Computed values

zirconium tungstate (ZrW2O8) (space group C2/m, monoclinic) / HSE / computed band gap E_g: 4.77 eV [experimental value: ZrW2O8 (P213): band gap 4.0 eV (powder)]
(100) S2Sc2Se surface (space group Fddd, orthorhombic) / r²SCAN / surface energy per unit area: 0.53 J m⁻²
(001) SSe2Tl2 surface (space group Cmc2_1, orthorhombic) / r2SCAN+rVV10 / surface energy per unit area: 0.32 J m⁻²
(100) zircon-type ZrSiO4 surface / r²SCAN / surface energy per unit area: 1.08 J m⁻²
PPtYb (space group P-6m2, hexagonal) / r²SCAN / mass per unit volume: 11.57 g cm⁻³ / energy relative to competing phases: 15 meV atom⁻¹ / energy of cohesion: 5.07 eV atom⁻¹
ordered Mg0.5Cd0.5Br2 (space group R-3m, rhombohedral) / r2SCAN+rVV10, without spin-orbit coupling, over all directions / average electron effective mass: 0.37 m_0
barium magnesium fluoride (BaMgF4) (space group Cmc2_1, orthorhombic) / HSEsol / V/N: 14.2 Å3/atom [experimental value: volume 14.43 Å³/atom (10 K, diffraction)]
AsLaP (space group P2_1/c, monoclinic) / r2SCAN+rVV10 / net magnetization: 0.00 Bohr magnetons per atom
C4TaTi4 (space group C2/m, monoclinic) / r2SCAN, with independent particles / thin-film extinction coefficient (k) at λ = 365 nm: 2.24 / index of refraction of the film at 365 nm: 2.98
La3Si (space group Pnma, orthorhombic) / r²SCAN / V/N: 32.9 Å3/atom
GeO6Te2 (space group P2_1/c, monoclinic) / r2SCANh, of the electrons alone, at long wavelengths / birefringence Δn: 0.091 / RI: 1.871
KLaNbO6Ti (space group F-43m, cubic) / G₀W₀@r2SCAN / G0W0/r2SCAN relative band narrowing at E_F: -22 % / occupied quasiparticle bandwidth from one-shot GW on r2SCAN: 0.73 eV / G0W0 quasiparticle weight at the Fermi level (r2SCAN starting point): 0.601